crystal, symmetry, system, method, remark, result, measured
TiSnSSe3, P3m1, at 1.5 GPa, rVV10, without LO-TO splitting, highest zone-center phonon 289 cm-1, -
zinc aluminum selenide (ZnAl2Se4), "I-42m, no. 121", -, GGA-PBEsol, -, volume 23 Å³/atom, ZnAl2Se4 (I-4): volume 23.58 Å³/atom (diffraction)
Al5Ag2, "C2/m, no. 12", -, rVV10, -, volume 17 Å³/atom, -
Hf3Sn, Pm-3n, -, mBEEF, -, volume 21 Å³/atom, -
AuZnV6, "Pm-3, no. 200", -, r2SCAN+rVV10, -, magnetic moment 0.4 μB/atom, -
alpha-iron disilicide, -, uniaxially strained by -1% along [001], GGA-PBEsol, -, "density of states within about 0.2 eV of the Fermi level 0.398 states/eV per atom; mean Fermi velocity 2.355 10⁵ m/s; energy relative to the unstrained cell 1.670 meV/atom; uniaxial stress, positive in tension -4.344 GPa", -
GaAl2P2As, I-4m2, -, PBEsol+D3, without LO-TO splitting, highest zone-center phonon 444 cm-1, -
Ga3AlPt4Ge4, "P-43m, no. 215", -, GGA-PBEsol, -, formation energy -0.5 eV/atom, -
TaZr5Si4, "P4/m, no. 83", -, vdW-DF3-opt1, -, density of states within about 0.2 eV of the Fermi level 0.629 states/eV per atom, -
bismuth scandium oxide (BiScO3), "R3c, no. 161", -, MACE-MPA-0 (machine-learned potential), -, volume 14 Å³/atom, BiScO3 (C2): volume 13.73 Å³/atom (diffraction)
AlBNP, Pmm2, -2% biaxial strain in the (010) plane, r²SCAN, -, lattice constant a 2.741 Å; lattice constant b 3.408 Å; lattice constant c 4.675 Å; density 3.146 g/cm³; mean distance to the nearest neighbour 1.785 Å; shortest distance from Al to its first shell of neighbours 1.907 Å, -
Ti5Ru3, P4/mmm, -, r²SCAN, -, density of states within about 0.2 eV of the Fermi level 0.678 states/eV per atom, -
Ag2La2Ba2SeS5, "Cm, no. 8", -, r2SCAN+D4, -, mean electronic relative permittivity 6.001; long-wavelength refractive index (mean over directions) 2.450, -
SrPtSi2, R-3m, -, r²SCAN, -, "density of states within about 0.2 eV of the Fermi level 0.279 states/eV per atom; mean Fermi velocity 7.433 10⁵ m/s; Drude plasma energy (mean over directions) 4.598 eV; Drude plasma energy (in the basal plane) 5.124 eV; Drude plasma energy (along c) 3.302 eV; resistivity times mean free path, ρλ (mean over directions) 18.59 10⁻¹⁶ Ω m²", -
NiAs-type aluminium arsenide, "P63/mmc, no. 194", uniaxially strained by +2% along [0001], r²SCAN, -, lattice constant a 3.738 Å; lattice constant c 6.020 Å; density 4.646 g/cm³; mean distance to the nearest neighbour 2.631 Å; shortest distance from Al to its first shell of neighbours 2.631 Å; longest distance from Al to its first shell of neighbours 2.631 Å, "unstrained AlAs (cubic, F-43m): density 3.76 g/cm³ (300 K)"
AlNbO4, Pnc2, -, evGW@r2SCAN, -, calculated band gap 5.8 eV, -
YSc5O9, "P31m, no. 157", -, r2SCAN0, -, calculated smallest direct gap 6.356 eV, -
Ir2HfMg, "Fm-3m, no. 225", -, rev-vdW-DF2, -, density of states within about 0.2 eV of the Fermi level 0.118 states/eV per atom, -
VNiCoSi3, "I212121, no. 24", -, GGA-PBEsol, -, formation energy -0.5 eV/atom, -
bismuth copper oxytelluride (BiCuOTe), "P4/nmm, no. 129", -, WC, -, density of states within about 0.2 eV of the Fermi level 0.118 states/eV per atom, -
GaGe2Sb, "I-42d, no. 122", -, LDA, -, calculated band gap 0.0 eV, -
CuAgTi, "I4mm, no. 107", -, r²SCAN, -, volume 15 Å³/atom, -
SnAuSb, "P3m1, no. 156", -, GGA-PBEsol, -, formation energy -0.1 eV/atom, -
ZnCo, "Pm-3m, no. 221", -, WC, -, calculated band gap 0.0 eV, -
Al7Co, "Fm-3m, no. 225", fixed CoPd7 cell, HSE, -, calculated band gap 0.0 eV, -
Au2Ag2Nb, "Cm, no. 8", -, r²SCAN, -, density of states within about 0.4 eV of the Fermi level 0.706 states/eV per atom; highest zone-centre vibration of the computed cell 179.6 cm⁻¹; energy of mixing from NbAu4 and NbAg4 in the I4/m structure -60.48 meV/atom, -
Ga2Ag2LaSr, "P-3m1, no. 164", -, GGA-PBEsol, -, volume 24 Å³/atom, -
AuAg2Sr, "R3m, no. 160", -, AM05, -, formation energy -0.3 eV/atom, -
zinc(II) sulfide (ZnS), "P63mc, no. 186", P = 10 GPa, r²SCAN, -, volume 18 Å³/atom, "ZnS (4-layer polytype, P63mc) at ambient pressure: volume 19.81 Å³/atom (diffraction)"
InZnPtRh, "Pmmm, no. 47", -, PET-MAD-S 1.6 (machine-learned potential), -, formation energy -0.5 eV/atom, -
AlGa4PN3Sb, "Cm, no. 8", -, r²SCAN, -, volume 15 Å³/atom, -
Al2InSb3, "Pmn21, no. 31", -, HSE, -, calculated band gap 1.3 eV, -